Calculated properties

crystal, symmetry, case, experiment, functional, remark, atomic volume [Å³/atom]
zinc-blende carborundum, -, uniaxial [110] strain of +2.4%, unstrained SiC (F-43m): volume = 10.35 Å³/atom (diffraction), LDA, -, 10
BNO₄, No. 82, -, -, PBEsol, -, 8
SrAlGeH, No. 156, -, -, PBEsol, -, 19
CaZnO₂, No. 141, -, -, rigid-ion Morse (force field), -, 12
L12 Cu₃Pd, -, -, volume = 12.56 Å³/atom (diffraction), PBEsol, -, 12
HfGa₂, No. 191, -, HfGa2 (I41/amd): volume = 17.36 Å³/atom (diffraction), PET-MAD-S 1.6 (machine-learned potential), doubtful: it relaxed to a cell whose proportions differ from the given one's by over 8%, 17
CrMo, No. 221, -, -, PBEsol, -, 13
mercury difluoride (HgF₂), No. 225, -, volume = 14.17 Å³/atom (diffraction), PBEsol, -, 14
Al₂GaN₃, No. 164, -, -, PBEsol, -, 9
BN, F-43m, +3% biaxial strain in the (110) plane, unstrained BN (F-43m): volume = 5.91 Å³/atom (diffraction), PBE+D3, -, 6
B2 ScCd, Pm-3m, -, -, LDA, -, 20
shandite-type Ni₃Sn₂S₂, -, -, volume = 16.19 Å³/atom (diffraction), PBEsol, -, 16
AuCu3-type YIn₃, No. 221, P = 6 GPa, YIn3 (Pm-3m) at ambient pressure: volume = 24.33 Å³/atom (diffraction), PBEsol, -, 22
nickeline (NiAs), P63/mmc, -1% biaxial strain in the (11-20) plane, unstrained NiAs (P63/mmc): volume = 14.07 Å³/atom (diffraction), LDA, -, 13
griceite (lithium fluoride), -, -, volume = 8.17 Å³/atom (diffraction), PBEsol, -, 8
D022 niobium trialuminide, -, P = 5 GPa, -, PBEsol, -, 15
RbNa₅, No. 164, -, -, PBEsol, -, 44
rock-salt hafnium(IV) carbide, No. 225, -, -, PBEsol, -, 12
TaW₂Cu, No. 216, -, -, PET-OMAD-S (machine-learned potential), -, 15
titanium orthosilicate (TiSiO₄), No. 119, -, -, rigid-ion Morse (force field), -, 10
hcp yttrium, No. 194, P = 1.5 GPa, Y (P63/mmc) at ambient pressure: volume = 33.18 Å³/atom (diffraction), PW91, -, 31
InGaN2, P-4m2, -, -, PBEsol, -, 13
cubic columbium carbide, -, P = 5 GPa, NbC (Fm-3m) at ambient pressure: volume = 11.16 Å³/atom (diffraction), MEAM (force field), -, 12
elemental barium (Ba), No. 229, uniaxial [111] strain of -1.2%, "unstrained Ba (Im-3m): volume = 62.50 Å³/atom (5 K, diffraction)", PBEsol, -, 58